Q: What does PBE give for TiCoNi2Al2 (P3m1, no. 156) (+3% biaxial strain in the (0001) plane, other dimensions held)?
A: The N(E) within ~0.2 eV of EF is 0.853 states/eV per atom, the energy difference ΔE with respect to the unstrained lattice is 25.87 meV/atom and the mean in-plane stress σ∥ (positive = tensile) is 10.60 GPa.

Task: estimate the optB86b-vdW result for PbHfO3 (Amm2, no. 38).
Answer: calculated energy gap 2.67 eV
Experimentally, PbHfO3 (perovskite, Pbam) has a band gap of 3.4 eV (optical measurement).

Task: estimate the HSE06 result for rhombohedral Al4C3 (R-3m, no. 166).
Answer: calculated Eg (direct) 2.907 eV

Task: estimate the PBE result for zinc-blende CdS (F-43m, no. 216) (remark: doubtful).
Answer: static dielectric constant ε0 10.3
In experiments on CdS (P63mc), the static permittivity is 8.7 (300 K).

Task: estimate the SevenNet-0 (machine-learned potential) result for Pb2ZrTaO6 (P4/mmm, no. 123).
Answer: E_f -2.26 eV/atom

Q: What does EAM (force field) give for Ag2Al3 (P-3m1, no. 164) (-4.5% uniaxial strain along [0001])?
A: The energy difference ΔE with respect to the unstrained lattice is 11.99 meV/atom and the applied uniaxial stress (σ > 0 for tension) is -4.639 GPa.

Q: What does PBE+D3(BJ) give for chlorargyrite (AgCl)?
A: The mean atomic volume is 21.1 Å³/atom.
In the lab, AgCl (Fm-3m) shows a volume of 21.33 Å³/atom (diffraction).

Task: estimate the r2SCAN+rVV10 result for Pb2SnZr3O9 (P-3m1, no. 164) (on the lattice of Pb2SnTi3O9).
Answer: hole effective mass (harmonic mean over directions) 0.394 m₀

Q: What does PET-MAD-S 1.6 (machine-learned potential) give for Al5PAs3Sb (Cm, no. 8)?
A: The mean atomic volume is 23.6 Å³/atom.

Q: What does PET-MAD-S 1.6 (machine-learned potential) give for NaCsGeH6 (F-43m, no. 216)?
A: The mean atomic volume is 16.1 Å³/atom.

Q: What does LDA give for Ga2NP (P-4m2, no. 115)?
A: The mean atomic volume is 15.0 Å³/atom.

Task: estimate the r²SCAN result for Pt2GeSi (P21/m, no. 11) (-0.5% biaxial strain in the (001) plane).
Answer: N(E) within ~0.2 eV of EF 0.226 states/eV per atom

Task: estimate the PET-OMAD-S (machine-learned potential) result for Mg2AsBr (R3m) (at 2 GPa).
Answer: lowest zone-center optical phonon frequency (negative if imaginary) 46.80 cm⁻¹

Q: What does LDA give for VSn4S9Se (P3m1) (+2.4% biaxial strain in the (0001) plane, other dimensions held)?
A: The net magnetization is 0.07 μB/atom.

Q: What does PBEsol give for MnFe2Pt4Ni5 (Pmm2, no. 25)?
A: The a-axis length is 3.664 Å, the unit-cell parameter b is 3.684 Å, the unit-cell edge length c is 11.05 Å, the mass density is 13.81 g/cm³, the average nearest-neighbor distance ⟨dNN⟩ is 2.536 Å and the shortest Ni–neighbor distance in the first coordination shell is 2.437 Å.

Task: estimate the PBE result for SiO2 (P6222, no. 180) (-1.5% biaxial strain in the (10-10) plane).
Answer: energy difference ΔE with respect to the unstrained lattice 3.973 meV/atom and mean in-plane stress σ∥ (positive = tensile) -3.042 GPa

Task: estimate the PET-MAD-S 1.6+D3(BJ) (machine-learned potential) result for Sr2InSbN4 (C2/m, no. 12).
Answer: Voigt–Reuss–Hill shear modulus 77.72 GPa and Young's modulus (Voigt–Reuss–Hill average) 196.3 GPa

Q: What does PBEsol give for La2Se2HI (Pmm2, no. 25)?
A: The mean atomic volume is 26.4 Å³/atom.

Q: What does PET-OMAD-S (machine-learned potential) give for In2PAs (F-43m, no. 216)?
A: The bulk elastic modulus is 59 GPa.

Task: estimate the PBEsol result for CaPbPt6O8 (Pm-3, no. 200).
Answer: E_f -0.87 eV/atom

Task: estimate the PBE result for Ga2Cu (P-3m1, no. 164) (on the lattice of Al2Cu).
Answer: calculated energy gap 0.00 eV

Q: What does PBE give for Ag2ZnPbS4 (I-42m, no. 121) (+2.4% biaxial strain in the (100) plane, other dimensions held)?
A: The energy difference ΔE with respect to the unstrained lattice is 8.955 meV/atom and the mean in-plane stress σ∥ (positive = tensile) is 2.414 GPa.

Task: estimate the SCAN result for HfZrGe2O8 (Pm, no. 6).
Answer: hole effective mass (harmonic mean over directions) 2.354 m₀

Task: estimate the EAM (force field) result for FePt3Co2 (Pmmm, no. 47).
Answer: mean atomic volume 12.9 Å³/atom

Q: What does r²SCAN give for PtInSn (F-43m, no. 216) (remark: doubtful: it includes the strain energy of another functional's geometry)?
A: The E_f is -0.57 eV/atom.

Q: What does PBE give for InGaAsSb (P3m1, no. 156) (-1.2% biaxial strain in the (0001) plane)?
A: The out-of-plane strain normal to (0001) is 0.560 %.

Q: What does r²SCAN give for Zn3P2 (Ia-3, no. 206) (at 20 GPa)?
A: The calculated Eg (direct) is 0.360 eV.
Experiment gives Zn3P2 (tetragonal, P42/nmc) at ambient pressure a band gap of 1.5 eV (direct).

Task: estimate the SevenNet-0 (machine-learned potential) result for H-phase Ti2AlN (-0.5% biaxial strain in the (10-10) plane).
Answer: energy difference ΔE with respect to the unstrained lattice 0.457 meV/atom and mean in-plane stress σ∥ (positive = tensile) -1.114 GPa

Q: What does PBEsol give for Al2PAs (Cm, no. 8) (+1% uniaxial strain along [100])?
A: The mean atomic volume is 21.7 Å³/atom.

Q: What does r²SCAN give for Sn3SeTe2 (C2/m, no. 12) (+1.6% uniaxial strain along [010])?
A: The a-axis length is 7.629 Å, the unit-cell parameter b is 13.50 Å, the unit-cell edge length c is 7.634 Å, the mass density is 6.207 g/cm³, the average nearest-neighbor distance ⟨dNN⟩ is 3.072 Å and the shortest Sn–neighbor distance in the first coordination shell is 3.017 Å.

Task: estimate the PBEsol result for chalcopyrite BeSnAs2 (I-42d, no. 122) (+1% uniaxial strain along [110]).
Answer: a-axis length 5.607 Å, unit-cell edge length c 11.21 Å, mass density 5.234 g/cm³, average nearest-neighbor distance ⟨dNN⟩ 2.347 Å, shortest As–neighbor distance in the first coordination shell 2.257 Å and first-shell As bond distance (max.) 2.265 Å

Task: estimate the RPBE result for YV3O6 (R3, no. 146) (remark: doubtful: it includes the strain energy of another functional's geometry).
Answer: E_f -2.35 eV/atom